First-principles data

When GaSr2 (space group Pnma) is calculated with DFT-PBEsol, the crystallographic density Dx is 3.95 g/cm³, the decomposition energy (negative if stable) is 30 meV atom⁻¹ and the Fermi-level density of states is 1.16 per eV per atom.

We ran DFT (r2SCAN) on weberite-type NbGd3O7 (space group Cmcm) and found that its crystallographic density Dx is 7.49 g/cm³, its decomposition energy (negative if stable) is -5 meV atom⁻¹ and its cohesive energy Ec is 7.05 eV/atom.

When VTi3N4 (space group Pm-3m) is calculated with DFT (r2SCAN), the maximum local moment m_max is 1.53 Bohr magnetons, the net magnetization is 0.00 T, the absolute value of the spin polarization at EF is 0.00 % and the energy gain of the FM state over the most stable alternative spin configuration is -223 meV per magnetic atom.

When InGeSe (space group R-3m) is calculated with r2SCAN+rVV10, the modulus of rigidity is 20 GPa and the tensile modulus is 51 GPa.

We ran hybrid DFT (HSE06) on MgNa2GeO4 (space group Pc) and found that its formation energy is -2.09 eV/atom.

We ran r2SCAN with independent particles and HSE06's gap, where absorption reaches 1 per μm on BaSnGe3O9 (space group P-6c2) (gap: HSE06, wavelength: 589, thickness: 500) (remark: by direct transitions alone, 0.73 eV above the indirect gap) and found that its optical absorption edge taken at α = 1 μm⁻¹ is 5.69 eV.

We ran DFT (r2SCAN) on AlSc2N (space group C2/c) and found that its volume is 16.1 Å^3/atom.

When In2CdGeN4 (space group I-42m) is calculated with DFT (r2SCAN), the crystallographic density Dx is 6.83 g/cm³, the decomposition energy (negative if stable) is 13 meV atom⁻¹ and the cohesive energy Ec is 3.70 eV/atom.

We ran r2SCAN+rVV10 on CrOF (space group Pmmn) and found that its maximum local moment m_max is 2.43 Bohr magnetons, its net magnetization is 0.00 T and its energy gain of the FM state over the most stable alternative spin configuration is -1 meV per magnetic atom.

We ran Boltzmann equation in r2SCAN+U on SrCaCrNbO6 (space group Pc) (remark: without scattering by spins) and found that its lattice thermal conductivity anisotropy κ_max/κ_min at 600 K (r2SCAN+U, BTE) is 1.03, its κ_lat along the lowest-conductivity axis (T = 600 K, BTE, r²SCAN+U) is 2.60 W/(m K) and its r2SCAN+U direction-averaged lattice thermal conductivity κL at 600 K is 2.65 W/(m K).

We ran r2SCAN+U on V3Mg3CuKO12 (space group C2/c) and found that its volume is 12.3 Å^3/atom.

We ran strained cells' levels (r2SCAN, without spin-orbit coupling) on wurtzite MgSe (space group P63mc) and found that its deformation potential constant E1 for electrons is 3.2 eV.

In experiments on ScCuO2 (R-3m), the optical gap is 3.88 eV (3-layer polytype, powder, UV-vis absorption spectra). We ran hybrid DFT (HSE06) on delafossite ScCuO2 (space group R-3m) and found that its calculated energy gap is 3.60 eV.

We ran DFT (r2SCAN) on AlCd2AgSe4 (space group I-42m) and found that its r2SCAN phonon thermal conductivity in the a direction at 300 K from Boltzmann transport theory is 1.94 W/(m K), its b-axis κl at T = 300 K obtained by solving the BTE with the r²SCAN functional is 1.94 W/(m K), its κL,c(300 K) from DFT (r2SCAN) + phonon BTE is 1.93 W/(m K), its phonon MFP at 50% of cumulative κL at 300 K from the Boltzmann transport equation with r2SCAN is 100.4 nm, its average lattice thermal conductivity κL at 300 K without isotope scattering (Boltzmann transport equation, r2SCAN) is 1.95 W/(m K) and its τ_4ph⁻¹/τ_tot⁻¹ for heat-carrying modes (r2SCAN-BTE, T = 300 K) is 31.2 %.

When In2Se3 (space group Cc) is calculated with r2SCAN's bands fitted to HSE06's (with spin-orbit coupling), the bandgap of the input band structure (HSE06 with SOC) is 1.43 eV.

We ran r2SCAN+rVV10 on ZnCuAgGeTe4 (space group I-4) and found that its modulus of rigidity is 20 GPa and its tensile modulus is 54 GPa.